DFT results

compound; space group; system; measured; functional; calculated minimum direct band gap [eV]
cubic cadmium sulfide; F-43m; under 8 GPa; CdS (sphalerite, F-43m) at ambient pressure: band gap = 2.42 eV (298 K); PBE0; 2.859
perovskite sodium antimonate; Pnma; -; NaSbO3 (ilmenite, R-3): band gap = 3.6 eV; LDA; 1.293
InBN2; R3m; -; -; r2SCAN; 1.178
Sr2TiSnO6; I4/m; under 2 GPa; -; HSE06; 4.595
ordered Hf0.25Zr0.75O2; I-42m; -; -; HSEsol; 5.772
orthorhombic barium titanate; -; ε = +1.5% along [001], all other strain components zero; unstrained BaTiO3 (tetragonal, P4mm): smallest direct gap = 3.05 eV (single crystal, 298 K, from k^2 extrapolation, optical absorption edge); HSE06; 4.048
LaYAl2O6; R32; -; -; HSE06@PBE; 6.717
SrAgSH; P4/nmm; using the SrAgSF cell parameters; -; r2SCAN; 1.720
Zn2SnSiO6; R3; (0001) plane strained biaxially by +1.2%; -; PBE+SOC; 2.415
ordered SnS0.5Se0.5; Pmn2_1; -; -; HSE06@PBE; 1.187
Ga2AlPAs2; C2; (001) plane strained biaxially by +2.25%; -; HSE06@PBE; 1.758
GeSi2O6; C2; (010) plane strained biaxially by +1%; -; HSE06@PBE; 6.423
ordered WS0.75Se1.25; Cm; +1.5% biaxial strain parallel to (100), zero out-of-plane strain; -; PBE+D3(BJ); 1.341
ordered Ga0.75Al0.25N; Amm2; under 1.5 GPa; Ga0.75Al0.25N (alloy, P63mc): band gap = 3.95 eV (film, 106 nm, 300 K, spectroscopic ellipsometry); HSE06@PBE; 3.603
Pb2HfSnO6; P4/m; -; -; PBEsol; 2.261
Hf2TiGeO8; Cm; -; -; r2SCAN+rVV10; 3.489